DFT results

1. orthorhombic FeBiBa2S5 (space group Pnma): BLYP longitudinal wave velocity vl 3.21 km s⁻¹, shear-wave speed 1.85 km s⁻¹, θ_Debye 196 K
2. hcp Ru (space group P63/mmc): r2SCAN+D4 longitudinal wave velocity vl 7.10 km s⁻¹, shear-wave speed 4.12 km s⁻¹, θ_Debye 573 K; vs experimental value: longitudinal speed of sound 6530 m/s (hcp, 293 K), transverse speed of sound 3740 m/s (hcp), Debye temperature 600 K (hexagonal, approximate)
3. aluminum antimonide (AlSb): r²SCAN longitudinal wave velocity vl 4.86 km s⁻¹, shear-wave speed 2.79 km s⁻¹, θ_Debye 297 K; vs experimental value: longitudinal speed of sound 4.85 km/s (298 K), transverse speed of sound 2.84 km/s, Debye temperature 292 K (zincblende, 300 K)
4. Ag (space group Fm-3m): r2SCAN+rVV10 longitudinal wave velocity vl 3.84 km s⁻¹, shear-wave speed 1.75 km s⁻¹, θ_Debye 225 K; vs experimental value: longitudinal speed of sound 3.65 km/s (polycrystal, 295 K), transverse speed of sound 1590 m/s (from measured elastic properties), Debye temperature 225 K (compiled low-temperature limit)